Simulation summary

- GeS2 in Pc, Mo substituting for Ge (site 5 of 6), 1 in 12: HSE06 (remark: doubtful) computed widest gap near the Fermi level 1.449 eV; vs expt.: undoped GeS2 (amorphous): optical gap 3.07 eV
- KB3H8 in P21/m, Zn substituting for B (4-fold site), 16.7% Zn: MGGAC computed widest gap near the Fermi level 4.202 eV, computed gap between filled and empty levels 0.968 eV
- pyrochlore lutetium stannate, Ti<sub>Lu</sub> defect, 1 in 8: HSE06 (remark: doubtful) computed widest gap near the Fermi level 2.461 eV
- Zn3STe2 in C222, neutral Te-on-Zn antisite (next to 2 S and 2 Te), 24-atom cell: GW (G₀W₀@r2SCAN) computed widest gap near the Fermi level 1.007 eV, computed gap between filled and empty levels 1.007 eV
- orthorhombic cadmium orthostannate, Co<sub>Cd</sub> defect, 1 in 8: GW (G₀W₀@r2SCAN) (remark: doubtful) computed widest gap near the Fermi level 0.654 eV
- Mg<sub>3</sub>Cd<sub>3</sub>STe<sub>5</sub> in P3m1, neutral V<sub>Cd</sub> defect (next to 3 S and 1 Te), 48-atom cell: r2SCAN+D4 (remark: doubtful: the moment doesn't fit the electron count, so bands are partly filled on this k-mesh) computed widest gap near the Fermi level 1.730 eV, computed gap between filled and empty levels 0.000 eV
- ScBi<sub>3</sub>S<sub>6</sub> in P2<sub>1</sub>/m: MS-B86bl computed widest gap near the Fermi level 1.184 eV, computed gap between filled and empty levels 1.184 eV
- potassium triniobate in P2<sub>1</sub>/m, Ta<sub>Nb</sub> defect (4-fold site), 1 in 12: HSE06 computed widest gap near the Fermi level 4.058 eV, computed gap between filled and empty levels 4.058 eV; vs expt.: undoped KNb3O8 (Cmcm): band gap 3.7 eV (powder)
- NaLiZnO<sub>2</sub> in C2/m, Co<sub>Li</sub> defect, 1 in 6: revM06 (remark: doubtful) computed widest gap near the Fermi level 2.041 eV
- Mg<sub>2</sub>CdZnSe<sub>4</sub> in Cm: HISS computed widest gap near the Fermi level 3.010 eV, computed gap between filled and empty levels 3.010 eV
- Zn2CdTe3 in Cmc21, neutral Cd-on-Zn antisite, 36-atom cell: GW (G₀W₀@r2SCAN) computed widest gap near the Fermi level 2.085 eV, computed gap between filled and empty levels 2.085 eV
- NiBiF5 in C2/c, Sn substituting for Bi, 1 in 4: HSE06 (remark: not the ground state) computed widest gap near the Fermi level 1.820 eV, computed gap between filled and empty levels 1.666 eV, net spin moment of the cell 7 μB, largest spin moment on one atom 1.793 μB
- calcium hexafluorozirconate in Cmme, Na<sub>Ca</sub> defect, 1 in 4: r2SCAN computed widest gap near the Fermi level 6.911 eV, computed gap between filled and empty levels 0.000 eV
- Cu2InAlS2Se2 in C2: HSE12s computed widest gap near the Fermi level 1.956 eV, computed gap between filled and empty levels 1.956 eV
- B-type yttrium(III) oxide: HSE06 computed widest gap near the Fermi level 5.619 eV, computed gap between filled and empty levels 5.619 eV; vs expt.: Y2O3 (Ia-3): band gap 5.6 eV (approximate value)
- SnSi<sub>11</sub> in P31m, neutral O<sub>i</sub> defect, 36-atom cell: PBE0 computed widest gap near the Fermi level 1.730 eV, computed gap between filled and empty levels 1.730 eV
- KF in Pm-3m, O substituting for F, 1 in 16: WC computed widest gap near the Fermi level 5.146 eV, computed gap between filled and empty levels 0.000 eV; vs expt.: undoped KF (rocksalt, Fm-3m): band gap 10.7 eV
- Cs2SeS2 in Cmc21: PBEsol+D3(BJ) computed widest gap near the Fermi level 1.071 eV, computed gap between filled and empty levels 1.071 eV
- ordered Rb<sub>0.5</sub>Li<sub>0.5</sub>Cl in Cmcm: HSE06 computed widest gap near the Fermi level 6.516 eV, computed gap between filled and empty levels 6.516 eV
- cubic antiperovskite Ca<sub>3</sub>GeO, As<sub>Ge</sub> defect, 1 in 8: HSE06 computed widest gap near the Fermi level 0.537 eV, computed gap between filled and empty levels 0.000 eV; vs expt.: Ca3GeO (Imma): optical gap 0.8 eV (from a Tauc plot for a direct gap, at room temperature, by diffuse reflectance, on a pressed powder)
- SmMoO<sub>4</sub>Cl in C2/m, N<sub>O</sub> defect (site 1 of 3), 12.5% N: PBEsol computed widest gap near the Fermi level 2.108 eV, computed gap between filled and empty levels 0.000 eV
- ordered CdSe<sub>0.2</sub>Te<sub>0.8</sub> in I-4m2, neutral Se<sub>Te</sub> defect (site 2 of 2), 30-atom cell: LDA computed widest gap near the Fermi level 0.465 eV, computed gap between filled and empty levels 0.465 eV; vs expt.: undoped CdSe0.2Te0.8 (alloy, F-43m): band gap 1.43 eV (photoluminescence)
- SnSb<sub>2</sub>Te<sub>4</sub> in R-3m, Mn<sub>Sb</sub> defect, 1 in 8: HISS (remark: doubtful: the moment doesn't fit the electron count, so bands are partly filled on this k-mesh) computed widest gap near the Fermi level 0.769 eV, computed gap between filled and empty levels 0.000 eV, net spin moment of the cell 4.75 μB, largest spin moment on one atom 4.692 μB
- CsKNa<sub>2</sub>Te<sub>2</sub> in P4mm, neutral V<sub>Na</sub> defect, 24-atom cell: LDA (remark: doubtful: the moment doesn't fit the electron count, so bands are partly filled on this k-mesh) computed widest gap near the Fermi level 1.695 eV, computed gap between filled and empty levels 0.000 eV